Calculated properties

formula & space group & method & computed minimum vertical gap between the valence and conduction bands [eV] & observed \\
\hline
InS & #139 & hybrid DFT (HSE06) & 1.74 & InS (Pnnm): smallest direct gap 2.44 eV (single crystal, 300 K, optical measurements) \\
orthorhombic BiSbSe₃ & - & hybrid DFT (HSE06) & 1.45 & - \\